## Sr₂ZnO₂Br₂ [C2/m, #12], (100) biaxial strain, ε = +1%
PBEsol results
lowest optical phonon frequency at Γ (imaginary shown as negative): 58.21 cm-1
orientationally averaged electronic relative permittivity εr,∞: 3.857
static refractive index n(0) averaged over directions: 1.964

## InLaCuGa₂ [I4̄m2, #119]
MACE-MPA-0 (machine-learned potential) results
bulk modulus: 73 GPa

## Ta₃Mo₂Rh [P4/mmm, #123]
SG4 results
DOS within ~0.2 eV of EF: 0.668 states/eV per atom

## delafossite copper aluminum oxide [R3̄m, #166]
PET-OMAD-S (machine-learned potential) results
bulk modulus: 180 GPa
measured: bulk modulus = 200 GPa (high-pressure X-ray diffraction)

## BaSrMnTeO₆ [F4̄3m, #216]
PBEsol results
remark: not the ground state; doubtful: the k-mesh, or the interpolation on it, may be too coarse
maximum zone-centre vibrational frequency of the computational cell: 558.5 cm-1

## ordered Hf₀.₂₅Zr₀.₇₅Zn [Im3̄m, #229]
HSE06 results
Debye temperature from elastic constants: 331.6 K

## SrHe₂TiF₆ [Fm3̄m, #225]
SevenNet-l3i5 (machine-learned potential) results
enthalpy of formation: -2.9 eV/atom

## Bi₅SbAs₃Se₃ [Cm, #8]
PBEsol results
calculated band gap Eg: 0.0 eV

## ordered CoGa₀.₅Al₀.₅ [Fm3̄m, #225]
r2SCAN results
elastic tensor component C44: 148.1 GPa
Poisson's ratio (Hill): 0.272
longitudinal sound speed in the polycrystalline material: 6.642 km/s
S-wave velocity of the polycrystalline material: 3.717 km/s
Debye temperature from elastic constants: 548.2 K

## Cd₄Zn₃S₆Se [R3m, #160], (0001) biaxial strain, ε = +0.5%
HSE06 results
out-of-plane strain ε⊥ for the (0001) orientation: -0.362 %

## AgMg₃Zn₂ [Amm2, #38]
MS2 results
remark: doubtful: it includes the strain energy of another functional's geometry
ΔE_mix vs. P6̄2m AgZn₅ and P6̄2m AgMg₅: -24.61 meV per atom

## BaSr₂CaTe₄ [Cmmm, #65]
PBEsol results
mean atomic volume: 36 Å³/atom